Calculated properties

formula, symmetry, system, method, calculated VBM–CBM gap [eV], measured
HfO2, "Fm-3m, no. 225", on the lattice of AmO2, HSE12, 5.33, unstrained HfO2 (phase not stated): band gap 5.8 eV (approximate value)
Pb4Mg3S7, "R-3m, no. 166", +2.25% shear strain between [1-100] and [0001], r2SCAN, 0.19, -
C2P2O6S2, "C2/c, no. 15", at 6 GPa, HSE06+D3(BJ), 2.78, -
C3H3N7Se3, P-1, -, HSE06+D3(BJ), 0.00, -
ordered GeSe0.5Te0.5, "Pmn21, no. 31", -, vdW-DF3-opt1, 0.19, -
NbTaCs6Se8, "P-43m, no. 215", -, PBEsol, 2.06, -
InTlPd4Hf4Sb2, "I-4, no. 82", -, r²SCAN+rVV10, 0.43, -
C8H7Cl4N2O2, "P21/m, no. 11", at 4.5 GPa, LDA, 0.00, -
Ga3Ni4Mg, "R-3m, no. 166", at 2 GPa, PBEsol+DMFT, 0.00, -
VNbO5, "Cc, no. 9", -, PBEsol, 1.99, -
GaAlIn6As8, "Amm2, no. 38", on the lattice of In6AlGaSb8, B1WC, 0.37, -
Ni3Sn, P63/mmc, -, MN15-L, 0.00, "band gap 0 eV (a metal, no gap)"